DFT results

## AuScTe3 [P21/m]
r2SCAN+rVV10 results
volume: 29.0 Å³/atom

## Mn4Fe4F25 [P1]
r2SCAN+U results
volume: 13.2 Å³/atom

## YCrNbO₆ [P2/c]
r2SCAN+U results
volume: 11.5 Å³/atom

## Y₂Cu₂MgS₅ [Cmc2₁]
r2SCAN+rVV10 results
volume: 20.8 Å³/atom

## Pt₂SnVSe₆ [P2₁/m]
r2SCAN+rVV10 results
volume: 22.2 Å³/atom

## ZnTiN₂ [Pmc2₁], non-spin-polarized
r2SCAN meta-GGA results
volume: 11.9 Å³/atom

## BaSbS₂F [Pnma]
HSE06+D3 results
volume: 22.8 Å³/atom

## HfNb₂O₅ [P2₁/c]
r2SCAN meta-GGA results
volume: 11.2 Å³/atom

## Al₂NbVTe₆ [C2/c]
r2SCAN+rVV10 results
volume: 27.3 Å³/atom

## In2B [R-3m]
r2SCAN meta-GGA results
volume: 21.0 Å³/atom

## Ni₂Pd₆Ag [I4/mmm]
r2SCAN meta-GGA results
volume: 14.3 Å³/atom

## Sr5V6O18 [C2/m]
r2SCAN meta-GGA results
volume: 11.4 Å³/atom

## Na₄Li₇Cu₃SiTe₉ [C222₁]
r2SCAN meta-GGA results
volume: 24.3 Å³/atom

## Ti₅MnSb₃ [P6₃/mcm]
r2SCAN meta-GGA results
volume: 17.8 Å³/atom

## Er₂MoO₅ [C2/m]
r2SCAN meta-GGA results
volume: 12.8 Å³/atom

## MnCu4C2S2 [P-1]
r2SCAN+rVV10 results
volume: 14.1 Å³/atom

## FeCoNi2B2 [P-42m]
GGA-PBEsol results
volume: 8.5 Å³/atom

## La₃YSc₃AlO₁₂ [P1]
r2SCAN meta-GGA results
volume: 12.5 Å³/atom

## Hf₄Ni₅Sn₄ [P4̄3m]
r2SCAN meta-GGA results
volume: 17.6 Å³/atom

## SnGe₂O₅ [P3̄]
r2SCAN+rVV10 results
volume: 12.6 Å³/atom

## K₂Ti₅Te₈ [P2/m]
r2SCAN meta-GGA results
volume: 28.5 Å³/atom

## CaMgMnN₂ [P3m1]
r2SCAN meta-GGA results
volume: 12.9 Å³/atom

## BeGa₂Te₂ [Ibam]
r2SCAN+rVV10 results
volume: 26.0 Å³/atom

## BaNb₂Co₂As₄ [P6̄m2]
r2SCAN meta-GGA results
volume: 20.1 Å³/atom

## LiAlH₄ [P2₁/c]
r2SCAN0 results
volume: 8.4 Å³/atom

## Rb3Y2(AsO4)3 [Ia-3d]
r2SCAN meta-GGA results
volume: 15.5 Å³/atom

## Rb₃MgInSn₃ [P2₁2₁2₁]
HSEsol results
volume: 40.8 Å³/atom

## In2TeSe5 [P1]
r2SCAN+rVV10 results
volume: 28.5 Å³/atom

## BiCuInSe₄ [P6₃/mmc]
r2SCAN+rVV10 results
volume: 24.9 Å³/atom

## delta′-NbN [P63/mmc]
r2SCAN meta-GGA results
volume: 10.7 Å³/atom
observed: volume = 10.55 Å³/atom (diffraction)

## BaZnPtTe₃ [P2₁/m]
r2SCAN meta-GGA results
volume: 29.2 Å³/atom

## PtSnO₄(CO₂) [Pmn2₁], non-spin-polarized
r2SCAN+rVV10 results
volume: 12.0 Å³/atom